Simulation summary

HISS gives a (100)-oriented surface of SrGeOSe2 [P2_12_12_1] (4.6-Å-thick slab) a calculated band gap of 3.81 eV. Experiment gives bulk SrGeOSe2 (P212121) a band gap of 3.16 eV (UV-vis diffuse reflectance).

r²SCAN+SOC gives TiGeO4 [I-4m2] a calculated band gap of 2.91 eV.

rev-vdW-DF2 gives a thin film exposing the (010) face of dicopper tin trisulfide (around 11 Å in thickness, indices relative to the ordered structure's axes, outermost S exchanged for Te) a calculated band gap of 0.00 eV.

BEEF-vdW predicts that a (110)-oriented surface of Ni2AuCu [P4mm] (3.8-Å-thick slab) has a calculated band gap of 0.00 eV.

HISS predicts that a (11-20)-oriented surface of HNiOCl [P6_3mc] (6.6-Å-thick slab) has a calculated band gap of 5.28 eV.

PBEsol gives a (100)-oriented surface of LaFe2AlO6 [Imm2] (8.4-Å-thick slab) a calculated band gap of 0.00 eV.

LDA predicts that Cu2MoSe4 [P-42m] has a calculated band gap of 0.63 eV.

HSE06 predicts that the (11-20) surface of MgHgI2 [R-3m] (6.1 Å film) has a calculated band gap of 3.91 eV.

HSE06+D3(BJ) predicts that ordered Hf0.25Zr0.75Cl2 [Cm] has a calculated band gap of 1.34 eV.

HSE06 predicts that a (010)-oriented surface of ordered CuTe0.5Se1.5 [Cc] (11.4-Å-thick slab) has a calculated band gap of 1.25 eV.

HSE06 predicts that CsMg2Hg2As3 [Pmmm] has a calculated band gap of 0.61 eV.

LDA predicts that ordered GaP0.25Sb0.75 [Cm] has a calculated band gap of 0.00 eV.